First-principles data

Sr2CuAs2 (space group C2/m, #12) was studied in r²SCAN+rVV10, where its EFG tensor eigenvalue V_zz for Cu equals 8.09 ×10²¹ V/m², its Cu-site field-gradient asymmetry parameter equals 0.27, its Cu NQCC (absolute value) equals 43.0 MHz and its highest ν_NQR(Cu) equals 21.8 MHz.

C13H17BrN2O (space group P2_1, #4) was studied in r²SCAN+rVV10, where its electron effective mass along the b axis equals 2.1 mₑ, its m_e* at 14° from the ab-plane normal equals 6.3 mₑ and its electron m* at 14° relative to the a axis equals 32 mₑ.

Within r2SCAN, ZrGe (space group Fm-3m, #225) is found to have a volume-normalised absorption cross-section of a small spherical particle in water over 400–700 nm of 14 μm²/μm³ and a volume-normalised absorption cross-section of a small spherical particle in water over 700–1350 nm of 4.8 μm²/μm³.

Ba4P2O (space group I4/mmm) was studied in r²SCAN+rVV10, where its average atomic basin volume of barium from Bader analysis equals 28.3 Å^3, its average atomic basin volume of phosphorus from Bader analysis equals 45.4 Å^3 and its average atomic basin volume of oxygen from Bader analysis equals 15.2 Å^3.

Within HSE06, CsLiTiO3 (space group Cmcm, #63) is found to have a calculated band gap E_g of 5.06 eV.

Sr5W2N7 (space group P-1, #2) was studied in r2SCAN, where its ⟨q_Bader⟩(Sr) equals 1.50 e, its ⟨q_Bader⟩(W) equals 2.10 e and its ⟨q_Bader⟩(N) equals -1.67 e.

Co2IrPd (space group P4/mmm, #123) was studied in r2SCAN, where its bulk resistivity times mean free path along the axis where the product is largest equals 11.9 ×10⁻¹⁶ Ω m² and its spin polarization P of the electric current equals 33 %.

In experiments on HoMnO3 (P63cm), the optical gap is 1.35 eV (powder, absorption edge). Within HSE06, hexagonal HoMnO3 (space group P6_3cm, #185) (remark: 4f levels left out) is found to have a calculated smallest valence-to-conduction band separation at the same k-point of 2.62 eV.

Within r2SCAN, PbLaPaO2 (space group I4mm, #107) is found to have an O 2p electron count per atom (filled states) of 4.6 and an O 2p-band center vs. E_F (occupied states) of -5.91 eV.

Cu3Te4 (space group C2/m, #12) was studied in r²SCAN+rVV10, where its interband imaginary permittivity ε″ at 3 eV equals 4.7 and its interband imaginary permittivity ε″ at 5 eV equals 11.

Within r²SCAN+U, Sr3CoRuO6 (space group C2/c, #15) is found to have a Ru NQCC (absolute value) of 133 MHz and a highest ν_NQR(Ru) of 39.5 MHz.

Within r2SCAN, YAlH6 (space group R-3m, #166) is found to have an EFG tensor eigenvalue V_zz for H of 0.72 ×10²¹ V/m², a H-site field-gradient asymmetry parameter of 0.73, a H NQCC (absolute value) of 0.050 MHz and a highest ν_NQR(H) of 0.046 MHz.